| compound | symmetry | system | theory | remark | average volume per atom [Å³/atom] | observed |
|---|---|---|---|---|---|---|
| Ti$_2$ZrPb$_3$O$_9$ | Pmm2, #25 | -1% biaxial strain in the (001) plane | SevenNet-l3i5 (machine-learned potential) | doubtful: it relaxed to a cell whose proportions differ from the given one's by over 8% | 14.6 | - |
| Al$_5$NiCo$_4$ | P4/m, #83 | -2.4% biaxial strain in the (001) plane | DFT-PBEsol | - | 11.2 | - |
| ordered Ta$_{0.25}$Nb$_{0.75}$P | Cmmm, #65 | - | PET-OMat-S (machine-learned potential) | - | 16.4 | - |
| manganese selenide (MnSe) | P6$_3$/mmc, #194 | - | MACE-MPA-0 (machine-learned potential) | not the ground state | 20.1 | MnSe (P63mc): volume 24.70 Å³/atom (diffraction) |
| Cd4SSe2Te | Pmm2 | +1% uniaxial strain along [010] | optB88-vdW | - | 30.3 | - |
| PtPdGeSi | Pm, #6 | +2% biaxial strain in the (001) plane | DFT-PBEsol | - | 15.7 | - |
| Ga$_2$NiLa | Cmmm, #65 | at 6 GPa | DFT (LDA) | - | 17.8 | - |
| ordered CdS$_{0.5}$Se$_{0.5}$ | P3m1, #156 | -1.5% uniaxial strain along [0001] | PET-OMAD-S (machine-learned potential) | - | 26.3 | - |
| 19H-silicon carbide | - | - | PET-OMAD-S (machine-learned potential) | - | 10.4 | volume 10.34 Å³/atom (diffraction) |
| Si2CGe | P-4m2 | +1% uniaxial strain along [110] | DFT-PBEsol | - | 15.0 | - |
| AlBNP | P3m1 | +1% biaxial strain in the (0001) plane | DFT (LDA) | - | 11.4 | - |
| SnHfS$_2$Se$_2$ | Cm, #8 | +2.4% biaxial strain in the (001) plane | MACE-MPA-0 (machine-learned potential) | - | 26.8 | - |
| Sn4C3Ge | P3m1 | - | rev-vdW-DF2 | - | 19.0 | - |
| strontium hafnium sulfide (SrHfS$_3$) | P3m1, #156 | - | DFT (LDA) | - | 21.9 | - |
| Al2O3 | R3m | - | rigid-ion Morse (force field) | - | 8.8 | Al2O3 (R-3c): volume 8.49 Å³/atom (298 K, diffraction) |
| NaMn2F6 | P321 | - | PBE+U | - | 13.2 | - |